DFT results

crystal  space group  experimental value  theory  remark  Pugh's ductility index (B/G)  v$_{l}$ [km/s]  transverse speed of sound [km/s]  Debye velocity [km/s]  Debye temp. [K]  lower limit of lattice thermal conductivity [W/mK]
NbO2  C2/m  NbO2 (I41/a): Debye temperature 597 K (from elastic constants, from low-temperature ultrasonic elastic constants); NbO2 (tetragonal, I41/a): longitudinal speed of sound 7.832 km/s (296 K, Hill average from single-crystal constants, ultrasonic pulse), transverse speed of sound 4.069 km/s (298 K, Hill average from single-crystal constants, ultrasonic pulse)  DFT (r2SCAN)  -  3.05  7.14  3.41  3.84  479  1.4
YAg$_{5}$Zn$_{2}$  Immm, orthorhombic  -  DFT (r2SCAN)  metallic, and in good metals electrons carry most of the heat  3.99  3.71  1.61  1.81  203  0.55
α-La$_{2}$WO$_{6}$  -  -  DFT (r2SCAN)  -  2.61  5.34  2.69  3.02  363  0.98
CrCo2Ni6  Fmmm  -  DFT (r2SCAN)  metallic, and in good metals electrons carry most of the heat  1.86  6.18  3.46  3.85  519  1.5
CaMnPtGe$_{2}$  I$\bar{4}$m2, tetragonal  -  DFT (r2SCAN)  metallic, and in good metals electrons carry most of the heat  1.90  4.52  2.51  2.80  315  0.76
HfZr$_{2}$Au$_{4}$Sn$_{4}$  I$\bar{4}$2m, tetragonal  -  DFT (r2SCAN)  -  2.45  3.98  2.04  2.29  236  0.54
RuO(PO4)  C2/c  -  DFT (r2SCAN)  -  1.31  6.43  3.95  4.36  573  1.6
CsHg5Cl11  C2/m  -  r2SCAN+rVV10  -  1.96  2.23  1.23  1.37  135  0.28
C12H9Br2NO2S  P-1  -  r2SCAN+rVV10  -  1.97  2.99  1.65  1.83  241  0.68
C$_{20}$H$_{17}$NO$_{8}$S$_{2}$  P1, triclinic  -  r2SCAN+rVV10  -  3.11  3.17  1.50  1.69  231  0.72
Ba$_{8}$Sn$_{2}$Bi  C2/m, monoclinic  -  DFT (r2SCAN)  metallic, and in good metals electrons carry most of the heat  1.77  2.46  1.40  1.56  127  0.22
Sc$_{5}$Mo$_{2}$  I4/mmm, tetragonal  -  DFT (r2SCAN)  metallic, and in good metals electrons carry most of the heat  1.73  5.56  3.17  3.53  375  0.85
TiTaRh6  P4/mmm  -  DFT (r2SCAN)  metallic, and in good metals electrons carry most of the heat  1.73  6.21  3.54  3.94  484  1.3
LaPd$_{4}$Pt$_{2}$  I4/mmm, tetragonal  -  DFT (r2SCAN)  metallic, and in good metals electrons carry most of the heat  3.53  4.17  1.89  2.13  245  0.66
Mg$_{6}$Pd$_{5}$As  Immm, orthorhombic  -  DFT (r2SCAN)  metallic, and in good metals electrons carry most of the heat  2.99  4.62  2.22  2.50  294  0.79
FeTa$_{2}$F$_{12}$  P$\bar{1}$, triclinic  -  r2SCAN+U+rVV10  -  1.58  2.84  1.67  1.85  232  0.61
Sr2CaMg2  P4/mbm  -  DFT (r2SCAN)  metallic, and in good metals electrons carry most of the heat  2.29  3.80  2.00  2.23  194  0.37
Hf4CN  I41md  -  DFT (r2SCAN)  metallic, and in good metals electrons carry most of the heat  1.84  5.09  2.86  3.18  377  0.95
Ba$_{4}$YSn$_{3}$O$_{12}$  Im$\bar{3}$m, cubic  -  DFT (r2SCAN)  metallic, and in good metals electrons carry most of the heat  1.76  6.18  3.51  3.91  473  1.2
Sn$_{3}$TeSe$_{6}$  P2$_{1}$/m, monoclinic  -  r2SCAN+rVV10  metallic, and in good metals electrons carry most of the heat  2.21  2.81  1.49  1.67  163  0.35
VMo$_{15}$  Cmmm, orthorhombic  -  DFT (r2SCAN)  metallic, and in good metals electrons carry most of the heat  2.19  6.58  3.50  3.91  467  1.2
NdMnSi  P4/nmm  -  DFT (r2SCAN)  metallic, and in good metals electrons carry most of the heat  1.41  4.94  2.98  3.29  355  0.80
Y$_{2}$MgPt$_{3}$Si$_{4}$  P$\bar{4}$m2, tetragonal  -  DFT (r2SCAN)  metallic, and in good metals electrons carry most of the heat  2.48  5.03  2.58  2.88  330  0.84
Mg$_{5}$MnSb$_{4}$  P3m1, trigonal  -  r2SCAN+rVV10  -  2.28  4.21  2.21  2.48  251  0.56